RbLi6Te (space group P4/mmm, tetragonal), element: Rb by PET-MAD, harmonic (on a structure that the potential relaxed and DFT didn't) -> wavenumber of the lowest-lying q = 0 optical phonon computed with an ML potential (negative for an unstable mode) 37 cm-1, highest zone-centre mode wavenumber from an ML force field neglecting LO/TO splitting 306 cm-1, lowest phonon frequency at cell-doubling wavevectors from a machine-learning potential (negative if imaginary) -43 cm-1, MLIP minimum phonon frequency ω<sub>min</sub> (negative if imaginary, otherwise 0) -43 cm-1, maximum phonon frequency (machine-learning potential) 349 cm-1
Pt<sub>3</sub>InAl<sub>2</sub> (space group P6/mmm, no. 191) by PBEsol -> intrinsic (phonon-limited) resistivity along the easy transport direction at 300 K 3.79 μΩ·cm, resistivity anisotropy ρ<sub>max</sub>/ρ<sub>min</sub> 10.04, phonon contribution to the electrical resistivity at 77 K (Ziman formula) 1.82 μΩ·cm, phonon-limited temperature coefficient of resistivity α (300 K) 0.35 % per K, Drude scattering time τ at 300 K 14.7 fs, ħω_p (PBEsol) 5.94 eV
K<sub>2</sub>AgNbO<sub>4</sub> (space group Amm2, no. 38) by r²SCAN+rVV10 -> total magnetic moment per atom 0.00 μ_B/atom
LiZrIn<sub>2</sub> (space group Cmmm, no. 65) by r2SCAN -> total magnetic moment per atom 0.00 μ_B/atom
CsNa<sub>2</sub>TaO<sub>4</sub> (space group P3<sub>1</sub>21, no. 152) by HSE06 -> calculated E<sub>g</sub> 5.27 eV
Na<sub>2</sub>CaSiO<sub>4</sub> (sodium calcium orthosilicate) (space group P2<sub>1</sub>3, no. 198) by HSE06, on the structure from r²SCAN, of the electrons alone, at long wavelengths -> n (HSE06) 1.607, optical birefringence from the HSE06 hybrid functional 0.000 [experimental value: refractive index = 1.6 (single crystal, at 589 nm, 298 K)]
MgNb<sub>2</sub>O<sub>4</sub> (space group Pnnm, no. 58), temperature: 300 by r2SCAN -> four-phonon contribution to the total scattering rate of heat-carrying phonons at 300 K (BTE, r2SCAN) 3 %, cutoff MFP giving half of the total lattice thermal conductivity at 300 K by the BTE with the r2SCAN meta-GGA 40.2 nm
RbTlZrCl<sub>6</sub> (space group F-43m, no. 216) by r2SCAN -> E<sub>form</sub> -2.03 eV/atom
K3LuSi2O6(OH)2 (space group P-1) by r2SCAN -> ρ 3.76 g/cm3, decomposition energy ΔE<sub>d</sub> (compound minus competing phases) -3 meV atom⁻¹, E<sub>coh</sub> 5.31 eV/atom
CuTaTe5 (space group I-4, tetragonal) by r²SCAN+rVV10 -> total magnetic moment per atom 0.00 μ_B/atom
CaCu2Te2 (space group P-3m1) by HSE06 -> calculated smallest direct band-gap energy E<sub>g</sub>,dir 2.24 eV
Ti<sub>2</sub>ZnAl<sub>3</sub> (space group Cmmm, no. 65) by phonons alone in r²SCAN, at 300 K -> electron mean free path λ at 300 K (r2SCAN) 9.3 nm
Cs<sub>2</sub>TiF<sub>6</sub> (cesium hexafluorotitanate(IV)) (space group Fm-3m, no. 225) by r²SCAN+rVV10 -> total magnetic moment per atom 0.00 μ_B/atom
In2S3 (space group Pm) by HSE06 -> total magnetic moment per atom 0.00 μ_B/atom
B2 rubidium chloride by r²SCAN+rVV10 -> total magnetic moment per atom 0.00 μ_B/atom
Cs<sub>6</sub>AgSn<sub>8</sub> (space group R-3, no. 148) by r²SCAN+rVV10 -> volume 45.7 Å³/atom
Mg5In (space group P-3m1) by r2SCAN -> total magnetic moment per atom 0.00 μ_B/atom
KH<sub>2</sub>AsO<sub>4</sub> (potassium arsenate monobasic) (space group Fdd2, no. 43) by r²SCAN+rVV10 -> ρ 2.95 g/cm3, decomposition energy ΔE<sub>d</sub> (compound minus competing phases) -27 meV atom⁻¹, E<sub>coh</sub> 4.01 eV/atom [experimental value: KH2AsO4 (I-42d): density = 2.867 g/cm³ (specific gravity)]
Au<sub>3</sub>Cd (space group I4/mmm, no. 139) by phonons alone in PBEsol, at 300 K -> electronic mean free path ℓ at T = 300 K 18.3 nm
InF3 (space group R-3c) by HSE06 -> volume 16.5 Å³/atom [experimental value: volume = 15.19 Å³/atom (diffraction)]
GaAlW<sub>2</sub>O<sub>8</sub> (space group Cm, no. 8) by r2SCAN -> E<sub>form</sub> -2.44 eV/atom
Ca<sub>3</sub>SbI<sub>3</sub> (space group Pm-3m, no. 221) by r²SCAN+rVV10 -> total magnetic moment per atom 0.00 μ_B/atom
Bi<sub>2</sub>GeTe<sub>4</sub> (space group R-3m, no. 166) by r²SCAN with spin-orbit coupling -> signed inversion gap at the r2SCAN level (positive if normal, negative if inverted) -0.22 eV
NbPd<sub>2</sub> (space group Immm, no. 71) by r²SCAN+rVV10 -> transport spin polarization (negative if minority spins dominate) 0.0 %, rms group velocity of electrons at the Fermi energy 6.17 10⁵ m/s, minimum plasma frequency over all directions 4.50 eV, ρλ product 8.4 10⁻¹⁶ Ω m², resistivity–mean free path product along the most favorable axis 6.0 10⁻¹⁶ Ω m², worst-axis ρλ product 15.5 10⁻¹⁶ Ω m²